First-principles data

Pt3TeS5 in No. 8 was studied in rVV10, where its formation energy from the elements equals -0.42 eV per atom. Within DFT-r2SCAN, Ir substituting for Fe in FeSn2 in I4/mcm (1 in 8) (remark: not the ground state) is found to have an a-axis lattice constant of 6.627 Å, a c-axis length of 5.337 Å, an average of the 10 shortest interatomic distances from the doping site of 2.818 Å and a lattice volume change on a per-atom basis of 1.080 %. Within DFT-PBEsol, Ba2ZnNAs in P21/m (remark: without LO-TO splitting) is found to have a highest Γ-point phonon frequency of 541 cm-1. Within DFT-r2SCAN, a neutral H vacancy (6-fold site) in a sheet of LaH2Cl (72-atom cell) is found to have a net μ_spin per cell of 1 μ_B and a maximum site-projected spin moment of 0.064 μ_B. Within MGGAC, a (010) slab of NbW2Mo (≈9-Å-thick layer with the outermost Mo substituted by Ta, indices in the ordered crystal's lattice basis) is found to have a near-Fermi-level density of states (DOS, window half-width ≈ 0.2 eV) of 0.601 states/eV per atom. Within r2SCAN+SOC, Hf4RuRh3 in No. 139 (remark: doubtful: it includes the strain energy of another functional's geometry) is found to have a formation energy from the elements of -0.87 eV per atom. Within r2SCAN+rVV10, the (0 1 0) surface of SrCuMnTe3 in No. 11 (8.3 Å thick layer) (remark: doubtful: it includes the strain energy of another functional's geometry) is found to have a surface energy of 0.51 J/m^2. A neutral Sn vacancy (site 1 of 3) in Sn3Ge13 in Cm (48-atom cell, Sn-rich) was studied in DFT-PBEsol, where its formation energy E_f equals -0.14 eV. Within DFT-PBEsol, the (1 0 1) surface of VMo4GeSi2 in No. 140 (4.3 Å thick layer) is found to have a surface energy of 2.27 J/m^2. Within r2SCAN+rVV10, Cr incorporated on the Mn sublattice (Cr_{Mn}) in MnAl12 in No. 204 (sublattice concentration 1/4) is found to have an energy of substitution of 0.27 eV. Within DFT-HSE06, a neutral Mn antisite on the Nb site (Mn_{Nb}) in Nb2Mn3Pt in No. 166 (calculated in a cell of 24 atoms) is found to have a near-Fermi-level density of states (DOS, window half-width ≈ 0.4 eV) of 0.530 states/eV per atom, a spin polarization P close to the Fermi level of 0.82 %, a net μ_spin per cell of 36.67 μ_B and a maximum site-projected spin moment of 4.046 μ_B. Within DFT-PBEsol, Cu incorporated on the Si sublattice (Cu_{Si}) in Ba3Ga4Si2 in No. 12 (sublattice concentration 1/6) is found to have a near-Fermi-level density of states (DOS, window half-width ≈ 0.4 eV) of 0.571 states/eV per atom. The (100) surface of CaGa2Sn in Pnma (10.7 Å film) was studied in AM05 (remark: doubtful), where its near-Fermi-level density of states (DOS, window half-width ≈ 0.2 eV) equals 0.337 states/eV per atom. Within PET-MAD-S 1.6 (machine-learned potential), TiNbSi in No. 189 is found to have an isotropic shear modulus μ (Hill approximation) of 92.97 GPa, a VRH-averaged elastic modulus E of 234.7 GPa, an elastic stiffness coefficient c11 of 292.5 GPa, an elastic stiffness coefficient c12 of 97.77 GPa, an elastic stiffness coefficient c13 of 112.8 GPa and an elastic stiffness coefficient c33 of 251.5 GPa. A neutral Co-on-Gd antisite in Gd3CoAlS7 in P63 (24-atom cell, from the pure elements) was studied in DFT-HSE06 (remark: doubtful: it includes the strain energy of another functional's geometry), where its formation energy E_f equals 4.84 eV. Sr incorporated on the K sublattice (Sr_{K}) in KRhSe2 in No. 166 (sublattice concentration 1/7) was studied in DFT-PBEsol, where its theoretical maximum gap around the Fermi energy equals 0.605 eV and its theoretical energy of the lowest unoccupied state relative to the highest occupied state equals 0.000 eV. Within DFT-r2SCAN, P incorporated on the S sublattice (P_{S}) (next to 2 Mo and 1 V) in V2TiMoS8 in No. 25 (with 12.5% phosphorus) is found to have a near-Fermi-level density of states (DOS, window half-width ≈ 0.4 eV) of 0.323 states/eV per atom, a spin polarization P close to the Fermi level of 5.50 %, a net μ_spin per cell of 1.878 μ_B and a maximum site-projected spin moment of 1.364 μ_B. Within DFT (LDA), the (1 0 0) surface of PbSbO2I in No. 63 (8.6 Å thick layer) is found to have a theoretical smallest valence-to-conduction band gap at the same k-point of 1.287 eV. Experiment gives bulk PbSbO2I (alloy, I4/mmm) a band gap of 2.48 eV (UV/Vis diffuse reflectance). tetragonal SrTiO3 in No. 140 was studied in optB86b-vdW, where its theoretical maximum gap around the Fermi energy equals 1.883 eV and its theoretical energy of the lowest unoccupied state relative to the highest occupied state equals 1.883 eV. Experimentally, SrTiO3 (I4/mcm) has a band gap of 3.25 eV (perovskite, single crystal, 8 K, time-gated photoluminescence). A neutral Rh-on-V antisite in VRh3 in P63/mmc (24-atom cell) was studied in DFT-HSE06, where its near-Fermi-level density of states (DOS, window half-width ≈ 0.4 eV) equals 0.650 states/eV per atom. Within DFT-r2SCAN, P substituting for Se in Rh3Bi2Se2 in C2/m (25% P) is found to have an a-axis lattice constant of 11.45 Å, a lattice constant b of 8.374 Å, a c-axis length of 8.286 Å, an average of the 3 shortest interatomic distances from the doping site of 2.282 Å and a lattice volume change on a per-atom basis of -2.193 %. The (1 1 0) surface of Ti2RuNiSb2 in No. 122 (10.6 Å thick layer) was studied in DFT-r2SCAN, where its surface energy equals 1.72 J/m^2. Pb incorporated on the Sn sublattice (Pb_{Sn}) in CaSnS2 in No. 129 (sublattice concentration 1/8) was studied in DFT-PBEsol, where its theoretical maximum gap around the Fermi energy equals 0.339 eV and its theoretical energy of the lowest unoccupied state relative to the highest occupied state equals 0.339 eV. AlB2-type NbB2 in No. 191 was studied in DFT-PBEsol, where its V/N equals 9.1 Å3/atom.